Crystal, Space group, System, Functional, Calculated smallest direct gap [eV], observed
AlAsO₄, "Cmcm, no. 63", -, SCAN0, 6.192, -
TeOF₂, "P1, no. 1", -, DD-r2SCANH, 6.020, -
skippenite (Bi2Se2Te), R-3m, at 3 GPa, rev-vdW-DF2, 0.462, "Bi2Se2Te (alloy, R-3m) at ambient pressure: band gap 0.25 eV (ARPES at 10-80 K)"
Cd₃Zn₅O₈, "P3m1, no. 156", -, HSE03, 1.104, -